Computed values

Crystal & Space group & System & Method & Calculated minimum direct energy gap [eV] & experiment \\
\hline
B1 aluminum nitride & - & (001) surface plane, film 18.2 angstroms in thickness & PBE & 3.499 & AlN (F-43m): smallest direct gap 5.93 eV (film, spectroscopic ellipsometry) \\
Cd2Hg3Se2Te3 & Cm & (010) surface, 6.9 Å film & PBE & 0.953 & - \\
InAlPAs & No. 9 & (010) surface plane, film 8.2 angstroms in thickness & HSE06@PBE & 2.305 & - \\
BP (boron phosphide) & No. 194 & sheet, layer count 1 & HSEsol & 1.343 & BP (F-43m): smallest direct gap 4.25 eV (film, photo- and electroreflectance) \\
Cd$_3$ZnS$_2$Se$_2$ & No. 8 & (010) surface plane, film 4.2 angstroms in thickness & PBE & 2.085 & - \\
Bi$_3$SbTe$_6$ & No. 6 & - & HSE06@PBE & 0.695 & - \\
α-germanium monosulfide & - & - & HSE06@PBE & 1.808 & smallest direct gap 1.6 eV (single crystal, room-temperature absorption) \\
WMoSe$_4$ & No. 12 & sheet, 2-layer & GLLB-SC & 1.859 & bulk WMoSe4 (alloy, P63/mmc): smallest direct gap 1.6 eV (80 K, reflectance) \\